compound  symmetry  case  functional  remark  result  lab value
NaCuMnSe2  Cm  -  SevenNet-0 (machine-learned potential)  -  volume 21.4 Å³/atom  -
VBaNaF6  P312  -1% biaxial strain in the (0001) plane  PBEsol  doubtful: the gap is so narrow that the bands may be crossed or inverted  calculated band gap 0.12 eV  -
AlCo2AgTe4  I-42m  -  PBEsol  not the ground state; doubtful: the cell is unstable against strain in DFT  bulk modulus 67 GPa  -
Pb2Al4PtSc2  I4/mmm  -  SevenNet-0 (machine-learned potential)  -  elastic constant C11 116.7 GPa; elastic constant C12 53.08 GPa; elastic constant C13 56.32 GPa; elastic constant C33 138.2 GPa; elastic constant C44 -4.45 GPa  -
Pb2TiBaO6  P4mm  -  optPBE-vdW  doubtful: the gap is so narrow that the bands may be crossed or inverted  calculated smallest direct gap 0.835 eV  -
Sn2Al3MnY3  P-62m  -  PBEsol  -  volume 21.1 Å³/atom  -
lanthanum iron oxide  Pnma  -  MS-B86bl  -  largest spin moment on one atom 0.926 μB  ordered moment 4.6 μB (orthorhombic perovskite, for Fe)
AlFeRu2  Fm-3m  +1.6% biaxial strain in the (110) plane  PBEsol  not the ground state  density of states within about 0.2 eV of the Fermi level 0.737 states/eV per atom; mean Fermi velocity 3.096 10⁵ m/s; spin polarisation near the Fermi level 58.61 %; largest spin moment on one atom 2.644 μB; magnetocrystalline anisotropy (positive for an easy axis) 0.008 meV/atom; magnetocrystalline anisotropy per volume (positive for an easy axis) 0.095 MJ/m³  -